Simulation summary

bcc Ta was studied in vdW-DF-cx, where its volume equals 17.8 Å³/atom. Experiment gives Ta (Im-3m) a volume of 18.01 Å³/atom (diffraction).
Within WC, Hf2O8VW (Cmmm) is found to have a density of states within about 0.4 eV of the Fermi level of 0.471 states/eV per atom, a spin polarisation near the Fermi level of 68.48 % and a largest spin moment on one atom of 2.121 μB.
BaCa2PbS (P4/mmm) was studied in PBE, where its calculated band gap equals 0.00 eV.
CoCu2Ni2 (R3m) (at a pressure of 5 GPa) was studied in PBEsol, where its volume equals 10.5 Å³/atom.